Simulation summary

Q: What does CHGNet 0.3.0 (machine-learned potential) give for tungsten molybdenum oxide (W2MoO9) (P-3m1)?
A: The volume is 14.4 Å³ per atom.

Task: estimate the r2SCAN+rVV10 result for NiN6H12O4 (C2/m) (+3.6% strain applied along the [010] axis).
Answer: longest distance from H to its first shell of neighbours 1.022 Å and mean transverse strain -0.724 %

Task: estimate the r2SCAN+SOC result for rock-salt TiN (Fm-3m) (remark: without LO-TO splitting).
Answer: highest zone-center phonon frequency 523 cm⁻¹

Q: What does SCAN give for SnSi3 (P-3m1) (on the lattice of GeSi3)?
A: The density of states within about 0.2 eV of the Fermi level is 0.079 states/eV per atom.

Task: estimate the SevenNet-l3i5 (machine-learned potential) result for Ti2PtNiSi2 (P21/m).
Answer: formation energy -0.96 eV per atom

Task: estimate the HSE06@PBE result for a 2D sheet of ZrPI.
Answer: calculated smallest direct gap 2.857 eV

Task: estimate the LDA result for WReS4 (P-6m2).
Answer: density of states within about 0.2 eV of the Fermi level 0.631 states/eV per atom

As measured, SnS2 (CdI2 type, P-3m1) has a formation enthalpy of -148 kJ/mol, or -0.511 eV/atom.
Q: What does LDA give for tin sulfide (SnS2) (I-42d) (remark: doubtful: it includes the strain energy of another functional's geometry)?
A: The formation energy is -0.38 eV per atom.

Q: What does GGA-PBE give for potassium mercury tin chloride (K2HgSnCl6) (P4/mmm)?
A: The density of states within about 0.2 eV of the Fermi level is 0.070 states/eV per atom.

Experimentally, ZrGeO4 (I41/a) has a highest zone-centre phonon of 802 cm⁻¹ (powder, Raman spectroscopy).
Task: estimate the GGA-PBE result for ZrGeO4 (I-4m2) (remark: without LO-TO splitting).
Answer: highest zone-center phonon frequency 688 cm⁻¹

Q: What does r²SCAN give for titanium vanadium oxide (TiV3O6) (R3)?
A: The net magnetic moment is 0.15 μB per atom.

Q: What does PET-MAD-S 1.6 (machine-learned potential) give for BaAg2TiSe4 (I222)?
A: The volume is 27.2 Å³ per atom.

Experiment gives Co2SiO4 (Fd-3m) a density of 5.17 g/cm³ (spinel) and a = 8.138 Å (γ (spinel), 300 K, X-ray diffraction).
Task: estimate the GGA-PBEsol result for γ-Co2SiO4.
Answer: density 5.333 g/cm³, mean distance to the nearest neighbour 1.772 Å, lattice constant a 8.057 Å and mean distance from the Co site to its 6 nearest neighbours 2.068 Å

Task: estimate the GGA-PBE result for Ni8As6BiSb (Fmm2) (+1.5% strain applied along the [001] axis).
Answer: density of states within about 0.4 eV of the Fermi level 0.615 states/eV per atom, energy relative to the unstrained cell 1.061 meV/atom and uniaxial stress, positive in tension 1.404 GPa

Q: What does PET-OMAD-S (machine-learned potential) give for ordered Hf0.5Ti0.5N (P4/mmm) (pressure: 2.5 GPa)?
A: The volume is 10.4 Å³ per atom.

Q: What does r²SCAN give for SrNi2Si2O8 (P-3m1)?
A: The largest spin moment on one atom is 2.020 μB.

Q: What does GGA-PBE give for Al2PN (P-4m2) (pressure: 2 GPa)?
A: The lattice constant a is 3.484 Å, the lattice constant c is 4.887 Å, the density is 2.770 g/cm³, the mean distance to the nearest neighbour is 2.063 Å and the mean distance from the Al site to its 4 nearest neighbours is 2.139 Å.

Q: What does GGA-PBEsol give for PbSnTe2 (Pmma) (+0.5% biaxial strain in the (001) plane)?
A: The energy relative to the unstrained cell is 0.248 meV/atom and the mean in-plane stress, positive in tension is 0.283 GPa.

Task: estimate the GGA-PBEsol result for a sheet of MoSSe (+1% biaxial strain in its plane).
Answer: lowest optical phonon at the zone centre (negative if imaginary) 205.7 cm⁻¹

Task: estimate the GFN1-xTB (tight binding) result for B4N3P (P-6m2) (remark: doubtful: it relaxed to a cell whose proportions differ from the given one's by over 8%).
Answer: bulk modulus 117 GPa

Q: What does GGA-PBE give for MnP-type FeAs ((010) in-plane biaxial strain of -1.2%)?
A: The net magnetic moment is 0.00 μB per atom.

Q: What does LDA give for Pd2Cu2InSnBi2 (P3m1)?
A: The volume is 19.9 Å³ per atom.

Q: What does GGA-PBE give for hcp Ag (P63/mmc) (+1% strain applied along the [0001] axis) (remark: without LO-TO splitting)?
A: The highest zone-center phonon frequency is 153 cm⁻¹.

Q: What does optB88-vdW give for ScV2N2Br (P-6m2) (+3% uniaxial strain along [1-100])?
A: The density of states within about 0.2 eV of the Fermi level is 0.833 states/eV per atom, the energy relative to the unstrained cell is 8.330 meV/atom and the uniaxial stress, positive in tension is 6.590 GPa.